Computed values

Q: What does r²SCAN give for trigonal GaInN$_2$ in P3m1 (-4.5% uniaxial strain along [1-100])?
A: The atomic volume is 13.2 Å3/atom.

Q: What does PBE+D3(BJ) give for zinc-blende magnesium sulfide (+0.75% uniaxial strain along [111]) (remark: doubtful: the differences between the cells may be largely numerical noise or rounding)?
A: The lowest ω$_{opt}$(Γ) (< 0 if imaginary) is 342.2 cm-1.

Task: estimate the PET-MAD-S 1.6 (machine-learned potential) result for monoclinic BeSrS$_4$ in P2$_1$/c (remark: doubtful: it relaxed to a cell whose proportions differ from the given one's by over 8%; without LO-TO splitting).
Answer: maximum zone-center phonon frequency (no LO-TO splitting) 484 cm-1

Task: estimate the GGA-PBEsol result for cubic SnC$_7$ in P$\bar{4}$3m (remark: without LO-TO splitting).
Answer: maximum zone-center phonon frequency (no LO-TO splitting) 1163 cm-1

Q: What does GGA-PBE give for monoclinic VNbWSi$_6$ in P2 (-2.4% uniaxial strain along [001], other dimensions held)?
A: The DOS within ~0.2 eV of E$_F$ is 0.388 states/eV per atom, the E$_{strain}$ is 9.947 meV/atom and the σ (uniaxial, tension positive) is -9.748 GPa.

Task: estimate the revPBE result for orthorhombic copper disulfide in Pnnm (+1.5% uniaxial strain along [100], other dimensions held).
Answer: DOS within ~0.2 eV of E$_F$ 0.475 states/eV per atom, E$_{strain}$ 1.536 meV/atom and σ (uniaxial, tension positive) 1.800 GPa

Task: estimate the GGA-PBE result for tetragonal NbBa$_2$YO$_6$ in P4/mmm.
Answer: atomic volume 15.6 Å3/atom
As measured, NbBa2YO6 (Fm-3m) has a volume of 14.99 Å³/atom (diffraction).

Task: estimate the PBE+U result for monoclinic FeBa$_2$B$_2$O$_6$ in P2$_1$/c.
Answer: net magnetization 0.36 μB/atom

Task: estimate the r²SCAN result for PdRuNi2Ge2Si2 in Pm (at 20 GPa).
Answer: calculated band gap 0.00 eV

Task: estimate the r²SCAN result for monoclinic CrPdO$_3$ in C2/c.
Answer: net magnetization 0.40 μB/atom

Task: estimate the GGA-PBEsol result for WC-type molybdenum mononitride.
Answer: atomic volume 9.9 Å3/atom
When MoN (P63mc) is measured, the volume is 10.01 Å³/atom (diffraction).

Task: estimate the GGA-PBEsol result for rock-salt magnesium oxide.
Answer: density ρ 3.576 g/cm³, mean distance to the closest neighbouring atom 2.107 Å, cell parameter a 4.215 Å and average distance from the Mg site to its 6 nearest neighbors 2.107 Å
When it is measured, the density is 3.581 g/cm³ and a = 4.213 Å (300 K, diffraction).

Q: What does MACE-MPA-0 (machine-learned potential) give for tetragonal Zr$_2$TaBa$_3$O$_9$ in P4/mmm?
A: The atomic volume is 15.0 Å3/atom.

Task: estimate the GGA-PBE result for TaWS4 in P-6m2 (+1% biaxial strain in the (0001) plane).
Answer: DOS within ~0.2 eV of E$_F$ 0.389 states/eV per atom

Task: estimate the r²SCAN result for tetragonal AgInO in P4/mmm.
Answer: DOS within ~0.2 eV of E$_F$ 0.155 states/eV per atom, mean magnitude of the group velocity on the Fermi surface 7.214 10⁵ m/s, C$_{11}$ 91.24 GPa, C$_{12}$ 79.01 GPa, C$_{13}$ 51.70 GPa and C$_{33}$ 214.9 GPa

Q: What does GGA-PBEsol give for a two-dimensional structure of boron nitride?
A: The IP is 5.89 eV.